Computed values

GFN1-xTB (tight binding) predicts that ordered Si0.5Ge0.5C [P-4m2, #115] has an energy of mixing from SiC and GeC in the F-43m structure of -76.60 meV/atom.
DFT (PBE) predicts that a neutral Ta_{Li} center in LiTaO3 [Cmcm, #63] (supercell size: 30 atoms) has a mean outward shift of the defect site's first shell of neighbours of -0.033 Å and a largest shift of a host atom of 0.240 Å.
DFT-LDA predicts that the (111) surface of Tl2WCl6 [Fm-3m] (5.8 Å film) has a work function of 4.68 eV.
Stillinger-Weber (force field) gives Cd3Hg3SeS2Te3 [Cm, #8] a shear modulus (Hill average) of 20.43 GPa, a Young's modulus (Hill average) of 53.91 GPa, a highest zone-centre vibration of the computed cell of 325.4 cm⁻¹, an energy of mixing from CdHgSeTe and CdHgSTe in the R3m structure of -0.756 meV/atom, a Poisson's ratio (Hill average) of 0.319 and a longitudinal speed of sound in a polycrystal of 3.358 km/s.
HSE06 hybrid DFT gives a (001)-oriented orthorhombic CaCl2 surface [Pnnm, #58] (4.1 Å thick) a calculated smallest direct gap of 6.850 eV. Experiment gives bulk CaCl2 (Pnnm) a band gap of 10.5 eV (single crystal, XPS and quantum yield).
DFT (PBEsol) gives the (001) face of low cristobalite (SiO2) (8.8 Å thick) a surface energy of 2.09 J/m². In the lab, SiO2 (amorphous) shows a mean surface energy of 0.26 J/m² (296 K, total surface energy, anhydrous, heat of solution).
PBE+D3(BJ) gives a free-standing 2D crystal of As2Te3 [C2/m, #12] (N = 3 layers) a cleavage energy of 0.63 J/m².
HSE03 predicts that a (110)-oriented rock-salt LiH surface (7.0 Å thick) has a calculated band gap of 3.68 eV.
r2SCAN meta-GGA gives LiPdGa2 [Fm-3m, #225] a density of states within about 0.4 eV of the Fermi level of 0.216 states/eV per atom.
PET-MAD-S 1.6 (machine-learned potential) predicts that a (11-20)-oriented Cu2PBr surface [R3m, #160] (3.6 Å thick) has a surface energy of 0.37 J/m².
r2SCAN meta-GGA predicts that Lu8Te [P-62m, #189] has a volume of 28.4 Å³ per atom. Experiment gives it a volume of 28.74 Å³/atom (diffraction).
WC gives the (11-20) surface of CoCu [P-6m2] (6.1 Å film) a work function of 4.41 eV.
DFT (PBEsol) gives a (110)-oriented PtAl surface [P4/mmm, #123] (13.5 Å thick) a surface energy of 1.03 J/m².
LAK gives an Al_{Ge} center (next to 4 Ge) in ordered Ge0.75Sn0.25 [P-4m2, #115] (dopant: Al, 4.17%) (remark: doubtful: the k-mesh, or the interpolation on it, may be too coarse) a density of states within about 0.4 eV of the Fermi level of 0.155 states/eV per atom.
DFT (PBEsol) gives a neutral Va_{Ba} center in BaSe [I4/mmm, #139] (-0.75% biaxial strain in the (001) plane, 32-atom supercell) a mean outward shift of the defect site's first shell of neighbours of 0.125 Å and a largest shift of a host atom of 0.138 Å.
DFT-LDA predicts that Al2NP [Pmc21] (remark: doubtful: it includes the strain energy of another functional's geometry) has an energy of formation of -0.96 eV per atom.